## Cd2SeTe (space group P3m1)
PBEsol results
remark: without LO-TO splitting
maximum zone-center phonon frequency (no LO-TO splitting): 176 cm-1

## InBN2 (space group P3m1)
PBEsol results
remark: without LO-TO splitting
maximum zone-center phonon frequency (no LO-TO splitting): 1136 cm-1

## WMoS4, atomically thin sheet, -1% biaxial strain in its plane
MACE-MPA-0+D3(BJ) (machine-learned potential) results
remark: without LO-TO splitting
maximum zone-center phonon frequency (no LO-TO splitting): 459 cm-1

## InGaAl2Sb4 (space group P-4m2)
PBE results
remark: without LO-TO splitting
maximum zone-center phonon frequency (no LO-TO splitting): 314 cm-1

## Cs2SnI6 (space group Fm-3m), +1% uniaxial strain along [001]
r2SCAN results
remark: without LO-TO splitting
maximum zone-center phonon frequency (no LO-TO splitting): 159 cm-1

## rock-salt TaC (space group Fm-3m)
optB86b-vdW results
remark: without LO-TO splitting
maximum zone-center phonon frequency (no LO-TO splitting): 550 cm-1

## SiZr2TiO8 (space group Pmm2)
MACE-MPA-0 (machine-learned potential) results
remark: without LO-TO splitting
maximum zone-center phonon frequency (no LO-TO splitting): 859 cm-1

## cubic BAs (space group F-43m)
r2SCAN results
remark: without LO-TO splitting
maximum zone-center phonon frequency (no LO-TO splitting): 697 cm-1
experimental value: highest zone-centre phonon 698 cm⁻¹ (zinc blende, single crystal, 294 K, Raman spectroscopy)